Computed values

With HSE06, we obtain for PdRb$_2$F$_6$ (No. 164) a bulk modulus K of 21 GPa. With PET-OMat-S (machine-learned potential), we obtain for ZnMg$_2$Si (No. 38) a formation energy from the elements of -0.06 eV per atom. With PET-OMat-S (machine-learned potential), we obtain for Ge$_7$SSe$_5$Te (No. 160) a bulk modulus K of 34 GPa. Calculations on KB$_3$S$_5$ (No. 1) (uniaxially strained by -2.4% along [010]) with G0W0+BSE yield an E$_b$ (lowest direct exciton) of 0.940 eV, an energy of the first bright exciton of 3.915 eV and a 589 nm refractive index with excitonic contributions included of 2.114. With LDA, we obtain for Al$_2$Cd$_2$O$_5$ (No. 160) an electron effective mass of 0.22 m₀. With MS2, we obtain for Sr2InSi (Amm2) a DOS within ~0.2 eV of E$_F$ of 0.322 states/eV per atom and an average Fermi velocity of 4.063 10⁵ m/s. Calculations on Ti2TaSn (P4/mmm) with MS-B86bl yield a DOS within ~0.2 eV of E$_F$ of 0.678 states/eV per atom and an average Fermi velocity of 3.680 10⁵ m/s. Calculations on 1T-NbSe$_2$ with r2SCAN+rVV10 yield a DOS within ~0.4 eV of E$_F$ of 0.541 states/eV per atom. With r2SCAN, we obtain for InGaSSe2 (R3m) an electron effective mass of 0.15 m₀. Calculations on VTaHf (No. 74) with r2SCAN+SOC yield a DOS within ~0.2 eV of E$_F$ of 1.977 states/eV per atom. With revPBE0, we obtain for MgZnO2 (Cmmm) (-0.5% biaxial strain in the (001) plane) a computed minimum vertical band gap of 4.543 eV. Experiment gives MgZnO2 (alloy, P63mc) a band gap of 4.5 eV (film). With r2SCAN+D4, we obtain for Al$_2$Se$_5$ (No. 87) (uniaxially strained by +2% along [100]) a mean high-frequency relative permittivity of 7.969 and a directionally averaged long-wavelength refractive index of 2.823. Calculations on TaRu$_4$Ti$_3$ (No. 47) with r2SCAN yield a computed bandgap energy of 0.00 eV. Calculations on HfSiC2 (Pmc21) (-3.6% biaxial strain in the (001) plane, other dimensions held) with HSE06 yield a computed bandgap energy of 0.83 eV. With PBEsol, we obtain for MgScZr2 (P4mm) a bulk modulus K of 68 GPa. With LDA, we obtain for Ag$_2$Au$_3$Cd$_3$ (No. 12) a DOS within ~0.4 eV of E$_F$ of 0.278 states/eV per atom.